As measured, BiTaO4 (P-1) has a band gap of 3.06 eV (powder, UV-vis diffuse reflectance). Within r2SCAN meta-GGA, bismuth orthotantalate (C2) is found to have a calculated direct band gap of 3.119 eV.